2H-tungsten disulfide, -1.5% uniaxial strain along [11-20] | rVV10 | hole conductivity effective mass (directional harmonic mean): 0.701 m_e | E_strained − E_unstrained: 2.949 meV atom⁻¹ | uniaxial tensile stress (negative in compression): -3.381 GPa [expt.: WS2 (single layer, P63/mmc): hole mass 0.39 m_e (monolayer, film, 300 K, parabolic fit of ARPES bands)]
TiZr2GeO8 in Cm, -3.6% biaxial strain in the (010) plane | r²SCAN | volume: 13 Å³/atom
Sn2Fe3Mn3 in P-6m2 | GGA-PBEsol | volume: 13 Å³/atom
alpha-quartz silica, at 1.5 GPa | GGA-PBEsol | volume: 12 Å³/atom [expt.: SiO2 (P3221) at ambient pressure: volume 12.58 Å³/atom (298 K, diffraction)]